Simulation summary

When a cubic aluminium arsenide(110) slab (6.0-Å-thick slab) is calculated with r2SCAN, the EA is 5.0 eV. In experiments on AlAs (F-43m), the electron affinity is 3.5 eV (300 K).

We ran LDA on a (110) film of ScRu (t ≈ 9 Å, outermost Sc atoms replaced with Zr) and found that its calculated band gap E<sub>g</sub> is 0.0 eV.

We ran r2SCAN on a Rb-on-K substitution in cubic KSF (Fm-3m, #225) (1-in-8 replacement) and found that its lattice parameter along the a axis is 8.068 Å, its mean dopant–neighbour distance over the 12 closest atoms is 2.916 Å and its lattice volume change on a per-atom basis is 1.994 %.

When Ti replacing Na (TiNa) in NaCuAs (P6<sub>3</sub>/mmc, hexagonal) (1 in every 8 substituted) is calculated with revPBE (remark: doubtful), the density of states N(E) averaged over approximately E<sub>F</sub> ± 0.4 eV is 0.448 states/eV per atom.

When a (0001) film of Cu<sub>2</sub>Al<sub>3</sub> (thickness ≈ 10 Å) is calculated with PBEsol, the density of states N(E) averaged over approximately E<sub>F</sub> ± 0.2 eV is 0.374 states/eV per atom.

We ran PBEsol on a FePdSi<sub>4</sub>(11-20) slab (R-3m, rhombohedral) (3.8-Å-thick slab) and found that its avg. NN distance r<sub>NN</sub> is 2.314 Å, its film thickness t from the outermost nuclear positions is 2.100 Å and its shortest interatomic contact is 2.294 Å.

We ran HSE06 on an Al<sub>2</sub>CTe(11-20) slab (R3m, rhombohedral) (7.2-Å-thick slab) and found that its EA is 3.6 eV.

When vacancy-ordered double perovskite rubidium chloroplatinate is calculated with MACE-MPA-0 (machine-learned potential), the mean atomic volume is 31 Å^3/atom. In the lab, Rb2PtCl6 (Fm-3m) shows a volume of 26.81 Å³/atom (diffraction).

When a La<sub>2</sub>AgCuSi<sub>2</sub>(11-20) slab (P-6m2, hexagonal) (8.5-Å-thick slab) is calculated with PBEsol, the specific surface energy is 1.3 J/m².

When neutral Au on the La site (AuLa) (site 2 of 2) in LiLa<sub>4</sub>AuO<sub>8</sub> (Cmmm, orthorhombic) (28-site supercell) is calculated with PBEsol, the avg. 1NN radial relaxation around the defect (+ outward, − inward) is -0.056 Å and the largest host-atom relaxation distance is 0.386 Å.

When the (100) surface of AlNO4 (P21) (11.6 Å film) is calculated with PBEsol, the ionization potential is 6.8 eV.

When KFeCl4 (P21/c) is calculated with MACE-MPA-0 (machine-learned potential), the incompressibility is 10 GPa.